Simulation summary

parascandolaite (F<sub>3</sub>KMg) by HSEsol → polycrystalline shear modulus G 51.0 GPa, orientation-averaged Young's modulus 126 GPa, polycrystalline Poisson's ratio ν 0.232, C11 150 GPa, C12 42.5 GPa, C13 42.5 GPa [experiment: shear modulus 48.9 GPa (298 K, ultrasonic pulse superposition), Poisson's ratio 0.234 (perovskite, single crystal, 298 K, Hill average of single-crystal constants, ultrasonic pulse), C11 138.5 GPa (298 K, ultrasonic pulse superposition), C12 44.1 GPa (298 K, ultrasonic pulse superposition)]
tetragonal P<sub>2</sub>Zn<sub>3</sub> by optB86b-vdW → cell volume per atom 18.4 Å^3/atom [experiment: volume 18.59 Å³/atom (diffraction)]